Simulation summary

1. CsPbInBrCl5 in P1: DD-PBE0 calculated band gap Eg 5.62 eV
2. NbPt3Al2 in P4/mmm: HSE calculated band gap Eg 0.00 eV
3. Pb₂SeTe (1 0 0) in I4₁/amd, #141, 15.7 Å thin film: HISS+SOC calculated band gap Eg 0.33 eV; vs measured: bulk PbSe0.5Te0.5 (alloy, Fm-3m): band gap = 0.3 eV (300 K, optical gap)
4. HgZn4SeTe4 in Cm: HISS calculated band gap Eg 1.66 eV
5. RuRh (0001) in P3̄m1, #164, 17.1 Å thin film: PBEsol+DMFT calculated band gap Eg 0.00 eV
6. scheelite-type BaWO4 in I41/a: HSE06@PBE calculated band gap Eg 6.48 eV
7. Fr3OI in P63/mmc, (10-10) surface, 21.1 Å film: HSE calculated band gap Eg 2.37 eV
8. Ni₂Cu in C2/c, #15: HSE calculated band gap Eg 0.00 eV
9. Y₂NiGe₆ (0 1 0) in Amm2, #38, 7.9 Å thin film: r²SCAN calculated band gap Eg 0.00 eV
10. MgCu₆Zn₆ (101̄1) in P6/mmm, #191, 11.4 Å thin film: HSE calculated band gap Eg 0.00 eV
11. TiMnO₄ (0 0 1) in P2/c, #13, 9.7 Å thin film: HISS (remark: not the ground state) calculated band gap Eg 3.08 eV
12. HfPtPd₂ (1 0 0) in I4/mmm, #139, 5.9 Å thin film: HSE12s calculated band gap Eg 0.00 eV
13. Ag2Cu7 in R-3, (11-20) surface, 4.6 Å film: r²SCAN calculated band gap Eg 0.00 eV
14. Fe₂GeO₅ in Cmcm, #63: HSE12s calculated band gap Eg 3.49 eV
15. ZrTiN₂ (101̄0) in P3̄m1, #164, 9.0 Å thin film: DFT-LDA calculated band gap Eg 0.00 eV
16. Ca₄N₂ClI (112̄0) in R3̄m, #166, 3.7 Å thin film: HSE calculated band gap Eg 1.94 eV